Simulation summary

When CsPbBr3 (Pnma) is measured, the density is 4.87 g/cm³ (orthorhombic, 300 K) and a = 8.258 Å (powder XRD, on the paper's own axes). Within GGA-PBEsol, orthorhombic CsPbBr3 [Pnma] is found to have a crystal density of 5.242 g cm⁻³, a mean nearest-neighbour distance of 3.087 angstrom, an a-axis length of 9.689 angstrom, a unit-cell parameter b of 4.547 angstrom, a c-axis lattice parameter of 16.67 angstrom and a closest interatomic contact involving lead of 2.860 angstrom.